Formula, Symmetry, System, Functional, Result, measured
Hf2Ni3Si4, Cmce, +2% biaxial strain in the (001) plane, optB88-vdW, V/N 14.0 Å³ per atom, -
B₂AlAsSb₂, "P3m1, no. 156", -, GGA-PBEsol, calculated energy gap 0.55 eV, -
IrAgCu, Imm2, at 3 GPa, GGA-PBEsol, DOS within ~0.2 eV of E_F 0.723 states/eV per atom; Fermi velocity averaged over the Fermi surface 4.593 10⁵ m/s, -
W3Ag2, Fmmm, +2.4% biaxial strain in the (100) plane, GGA-PBEsol, unit cell dimension a 3.088 angstrom; cell parameter along the b axis 4.550 angstrom; cell length c 23.40 angstrom; D_calc 15.50 g/cm³; average nearest-neighbour interatomic distance 2.721 angstrom; minimum first-shell coordination distance d_min of Ag 2.749 angstrom, -
PbSi2N4, I-42d, -, MACE-MPA-0 (machine-learned potential), arithmetic mean of the Voigt and Reuss shear moduli 55.36 GPa; Young's modulus E in the Hill approximation 146.9 GPa; C11 206.7 GPa; C12 100.9 GPa; C13 122.6 GPa; C33 169.0 GPa, -
Li2MnCl4, Fmmm, +1.5% biaxial strain in the (001) plane, GGA-PBE, unit cell dimension a 7.374 angstrom; cell parameter along the b axis 7.376 angstrom; cell length c 10.33 angstrom; D_calc 2.489 g/cm³; average nearest-neighbour interatomic distance 2.520 angstrom; minimum first-shell coordination distance d_min of Li 2.583 angstrom, -
Cu, Fm-3m, at 5 GPa, PET-MAD-S 1.6 (machine-learned potential), V/N 11.1 Å³ per atom, Cu (Fm-3m) at ambient pressure: volume = 11.81 Å³/atom (diffraction)
ScI3O9, P63, -, GGA-PBEsol, hole effective mass (harmonic mean over directions) 3.272 mₑ; arithmetic mean of the Voigt and Reuss shear moduli 17.77 GPa; Young's modulus E in the Hill approximation 44.82 GPa; C11 69.41 GPa; C12 25.25 GPa, -
2H-SiGe, -, -, GGA-PBE, energy per atom referenced to the Cm structure 19.29 meV per atom, -
TiHfAl₄C₅, "R3m, no. 160", -, MACE-MPA-0 (machine-learned potential), bulk modulus 204 GPa, -
GaV₈LiO₁₆, "P-1, no. 2", -, PBE+U, largest on-site spin moment 1.880 Bohr magnetons, -
gamma-CuBr, F-43m, +0.8% uniaxial strain along [110], GFN1-xTB (tight binding), lowest ω_opt(Γ) (< 0 if imaginary) 167.0 cm⁻¹, -
B11 CuTi, -, P = 8 GPa, GGA-PBEsol, unit cell dimension a 3.024 angstrom; cell length c 5.757 angstrom; D_calc 7.029 g/cm³; average nearest-neighbour interatomic distance 2.524 angstrom; minimum first-shell coordination distance d_min of Ti 2.564 angstrom; longest Ti–neighbour distance in the first coordination sphere 3.078 angstrom, "CuTi (amorphous) at ambient pressure: density = 6.25 g/cm³; CuTi (γ, B11, P4/nmm) at ambient pressure: a = 3.12, c = 5.9 Å"
CdMgS₂, "P3m1, no. 156", -, GGA-PBEsol, lowest ω_opt(Γ) (< 0 if imaginary) 59.70 cm⁻¹, -
Ti₂ZrHfO₈, "C222, no. 21", biaxially strained by -1% in the (100) plane, CHGNet 0.3.0 (machine-learned potential), V/N 13.0 Å³ per atom, -
CrRuHfN₃, "I4mm, no. 107", -, GGA-PBEsol, D_calc 10.40 g/cm³; average nearest-neighbour interatomic distance 2.061 angstrom; unit cell dimension a 3.051 angstrom; cell length c 12.82 angstrom; Cr-site bond distance averaged over the first neighbor shell 1.908 angstrom, -
ZnMgO₂, "P3m1, no. 156", biaxially strained by +1.2% in the (0001) plane, GGA-PBE, static ε_r 8.1, -
GeSiO₄, "C2, no. 5", "biaxially strained by +4.5% in the (001) plane, cell otherwise fixed", GGA-PBE, average nearest-neighbour interatomic distance 1.668 angstrom; minimum first-shell coordination distance d_min of Ge 1.759 angstrom; longest Ge–neighbour distance in the first coordination sphere 1.761 angstrom, -
Ge₃Si₂C₃, "P3m1, no. 156", -, DFT-LDA, calculated energy gap 0.00 eV, -
marcasite-type ruthenium diarsenide, -, "ε_[010] = +1.5%, uniaxial", GGA-PBE, lowest ω_opt(Γ) (< 0 if imaginary) 124.9 cm⁻¹, -
ScBN2, Amm2, -, DFT-LDA, formation energy -1.21 eV atom⁻¹, -
AlGaSb₂, "P3m1, no. 156", P = 20 GPa, HSE06@PBE, calculated smallest direct gap 1.665 eV, -
Ga₃In₂Sb₅, "Imm2, no. 44", -, r²SCAN, V/N 31.3 Å³ per atom, -
Ni₉PtFe₂, "P4/mmm, no. 123", "ε_[100] = -1%, uniaxial", GGA-PBE, DOS within ~0.4 eV of E_F 1.091 states/eV per atom; spin polarisation near the Fermi level -54.31 %; largest on-site spin moment 2.892 Bohr magnetons; E(ε) − E(0) 0.562 meV per atom; uniaxial normal stress (compression negative) -1.493 GPa, -